DFT results

compound; space group; system; measured; method; remark; result
Hf3 N4 Nb1(100); C2/m; slab thickness = 10.4 Å; -; PBE; -; "mean distance to the nearest neighbour 2.154 Å; distance between the film's outermost nuclei 9.850 Å; shortest distance between two atoms 1.988 Å"
Al2 As3 Ga1(11-20); P3m1; slab thickness = 10.1 Å; -; PBE0@PBE; -; electron affinity 3.87 eV
chalcopyrite CdSnP2; I-42d; (110) surface, 4.2 Å film; -; optB88-vdW; -; surface energy 0.64 J/m²
Al1 In1 N2; Cm; O_N center (next to 3 Al and 1 In), biaxially strained by +1% in the ordered crystal's own (10-10) plane, 1 out of 16; -; PBEsol; -; "lattice constant a 5.703 Å; lattice constant b 3.340 Å; lattice constant c 5.503 Å; mean distance from the doped site to its 4 nearest neighbours 2.121 Å; change in volume per atom 0.342 %"
Ca1 Cu1 P1(11-20); P63/mmc; slab thickness = 6.1 Å; -; revPBE+D3(BJ); -; electron affinity 3.64 eV
Ba1 Hf1 O6 Pb1 Sr1; Pmmm; -; -; PBEsol; -; mean electronic relative permittivity 5.060
cuprite (Cu2O); -; (111) slab, slab thickness = 9.8 Å; bulk Cu2O (Pn-3m): band gap 2.02 eV; HSE06; -; theoretical smallest direct gap 1.927 eV
Br2 I1 P3 Zn6; P31m; -; -; r2SCAN; -; mean electron mass 0.24 electron masses
LiNbO3-type ZnGeO3; R3c; (11-20) surface, 7.5 Å film; -; PBEsol; -; surface energy 1.18 J/m²
A15 Ta3Ge; -; Ge_Ta^0 center, calculated in a cell of 32 atoms; -; PBE; -; density of states within about 0.4 eV of the Fermi level 0.713 states/eV per atom
C1 N2 Ti3(001); Immm; slab thickness = 18.0 Å; -; PBE; -; density of states within about 0.2 eV of the Fermi level 0.363 states/eV per atom
delta-WN; -; -; a = 2.893, c = 2.826 Å (delta, hexagonal), density 15940 kg/m³, or 15.94 g/cm³ (hexagonal); PBE; -; "lattice constant a 2.866 Å; lattice constant c 2.909 Å; density 15.87 g/cm³; mean distance to the nearest neighbour 2.203 Å; shortest distance between two atoms 2.203 Å"
Pb1 Se2 Ta1; P-6m2; -; -; r2SCAN; doubtful; density of states within about 0.4 eV of the Fermi level 0.367 states/eV per atom
N4 Nb1 Ti3; P4/mmm; -; -; MACE-MPA-0 (machine-learned potential); -; elastic constant C44 100.9 GPa
Al3 Ga2 In1 N6; P1; Si_Ga center (site 2 of 2), substituted fraction x = 1/4; -; PBE; -; "theoretical widest gap near the Fermi level 1.619 eV; theoretical gap between filled and empty levels 0.000 eV"
ferroelectric LiTaO3; R3c; V_Li^0 center, calculated in a cell of 40 atoms; -; r2SCAN; -; "net spin moment of the cell 1 μB; largest spin moment on one atom 0.124 μB"
Pb1 Sb2 Te4; R-3m; two-dimensional structure, 2L; -; HSE06; -; ionization potential 4.97 eV
Br2 Cu1 Li1(100); Pmn21; slab thickness = 8.0 Å; -; HSEsol; -; theoretical smallest direct gap 3.697 eV
S1 Se4 Sn5(11-20); R-3m; slab thickness = 8.4 Å; -; LDA; -; ionization potential 4.73 eV
Hg2GeO4; Fddd; neutral O interstitial, 28-atom cell; -; PBE0@PBE; -; "theoretical widest gap near the Fermi level 2.869 eV; theoretical gap between filled and empty levels 2.869 eV"
AlGaP2; P-4m2; -; -; PBE; -; volume 20.9 Å³ per atom
Ga1 S1; R-3m; -; Ga1 S1 (3-layer polytype, R-3m): band gap 2.55 eV (film, room-temperature photoluminescence); r²SCAN+D3(BJ); -; theoretical smallest direct gap 2.066 eV
S3 Sb2; P-3m1; two-dimensional structure, 1L; -; PET-OMat-S+D3(BJ) (machine-learned potential); -; cleavage energy 0.29 J/m²
Al1 Ga1 Nb6; Pm-3; -; -; r²SCAN+rVV10+SOC; -; density of states within about 0.4 eV of the Fermi level 1.175 states/eV per atom
Ga1 In3 Sb4(010); Cm; slab thickness = 4.6 Å; -; PET-OMat-S (machine-learned potential); -; surface energy 0.31 J/m²
C1 N1 Na1 O1; R3m; V_N^0 center, calculated in a cell of 32 atoms; -; PBEsol+D3(BJ); -; "net spin moment of the cell 1 μB; largest spin moment on one atom 0.633 μB"
B20 NiSi(001); -; slab thickness = 6.8 Å; NiSi (Pnma): work function 4.84 eV; r2SCAN; -; work function 4.67 eV
Al5 Ga1 Sb6; Pm; V_Sb^0 center (site 5 of 6), 24-atom cell, chemical potentials of the pure elements; -; PBE+D3; doubtful: it includes the strain energy of another functional's geometry; defect formation energy 3.27 eV
Mo1 Re1 S4 Se4 W2; -; two-dimensional structure; -; r2SCAN; doubtful: it includes the strain energy of another functional's geometry; energy of formation -0.64 eV per atom
Al1 Ga1 N2(11-20); P3m1; slab thickness = 6.3 Å; -; PBEsol; -; "mean distance to the nearest neighbour 1.846 Å; distance between the film's outermost nuclei 4.841 Å; shortest distance between two atoms 1.781 Å"
γ-TeO2(001); -; slab thickness = 13.2 Å; bulk TeO2 (α, P41212): optical gap 3.75 eV; HSE06@PBE; -; theoretical band gap 4.23 eV
Mo4 Nb3(001); C2/m; slab thickness = 21.3 Å; -; MACE-MPA-0 (machine-learned potential); -; surface energy 2.82 J/m²